Computed values

r²SCAN predicts that Sm2NiAs2 (P6_3/mmc, no. 194) has a formation energy of -1.4 eV per atom.
r²SCAN gives Sc3InSe6 (R3, no. 146) a lattice thermal conductivity in its best direction at 300 K by the Boltzmann equation in r2SCAN of 2.21 W/(m K).
Boltzmann equation in r2SCAN gives Zn3SeS2 (Cc, no. 9) a ratio of the best direction's lattice thermal conductivity to the worst's at 300 K by the Boltzmann equation in r2SCAN of 1.17, a lattice thermal conductivity in its worst direction at 300 K by the Boltzmann equation in r2SCAN of 16.52 W/(m K), a mean width of the phonons, as a share of their frequency, at 300 K by the Boltzmann equation in r2SCAN of 1.48 % and a mean lattice thermal conductivity in r2SCAN at 300 K of 17.9 W/(m K).
HSE06 gives Ba2TiS4 (Pnma, no. 62) a calculated band gap of 3.0 eV.
r²SCAN predicts that coesite (SiO2) (C2/c, no. 15) has a lattice thermal conductivity along a at 300 K by the Boltzmann equation in r2SCAN of 9.39 W/(m K), a lattice thermal conductivity along b at 300 K by the Boltzmann equation in r2SCAN of 6.96 W/(m K), a lattice thermal conductivity along c at 300 K by the Boltzmann equation in r2SCAN of 9.23 W/(m K), a free path beyond which half of the heat is carried at 300 K by the Boltzmann equation in r2SCAN of 46.2 nm, a mean lattice thermal conductivity with one isotope of each element at 300 K by the Boltzmann equation in r2SCAN of 9.06 W/(m K) and a share of the heat-carrying phonons' scattering that is by four-phonon collisions at 300 K by the Boltzmann equation in r2SCAN of 15.0 %. As measured, SiO2 (P3221) has a thermal conductivity of 10.5 W/(m K) (along c, at room temperature, by beam-offset frequency-domain thermoreflectance, on a single crystal). As measured, SiO2 (quartz, P3121) has a thermal conductivity of 6.82 W/(m K) (single crystal, in the basal plane, 273 K).
r²SCAN predicts that the (211) surface of La3Ga5O12 (Ia-3d) (remark: may be polar) has a surface energy of 1.5 J/m².
HSE06 gives gamma-Mg2GeO4 a calculated least direct gap of 5.28 eV. In experiments on Mg2GeO4 (spinel, Fd-3m), the optical gap is 5.1 eV (film, spectroscopic ellipsometry).
r2SCAN+U predicts that LiVF3 (R3c, no. 161) has a magnetic moment of 0.6 μB per atom.
G0W0 with spin-orbit coupling predicts that Ca3SnN3 (R-3, no. 148) has a calculated band gap of 2.0 eV.
derived from AMSET without the carriers' screening of phonons (r2SCAN's bands fitted to HSE06's, with spin-orbit coupling), and from the phonons' Boltzmann equation (r2SCAN) gives Ag2GaBS4 (I-4, no. 82) a peak figure of merit with electrons at 600 K for the lattice scaled from 300 K of 0.453.
r²SCAN gives La2SnO2 (I4/mmm, no. 139) a width of the clear window above the lowest plasmon of 0.66 eV, a width of the hyperbolic range of photon energy of 1.64 eV, a chroma C* of 34, a lightness L* of 46, a redness a* of 25 and a yellowness b* of -24.
r²SCAN gives a (1 0 5)-oriented BaNi2P2 surface (I4/mmm, no. 139) (no spin) a surface energy of 0.8 J/m².
HSE06, on the structure from r2SCAN+U gives brownmillerite Ca2FeAlO5 an electronic permittivity of 3.74.
GGA-PBEsol gives Fe8Al (R-3, no. 148) a phonon-limited resistivity at 300 K along the best direction of 16.41 μΩ cm, a mean spin polarisation of a current that phonons alone scatter of 58 %, a size of the mean spin polarisation of a current that phonons alone scatter of 58 % and a largest spin polarisation along any direction of a current that phonons alone scatter of 64 %.
r²SCAN predicts that Cd2ZnO3 (Imm2) has an electronic permittivity by r2SCAN of 7.31.
DD-r2SCANH with spin-orbit coupling gives perovskite SrBiO3 an excess of the least direct gap over the band gap by DD-r2SCANH of 0.80 eV.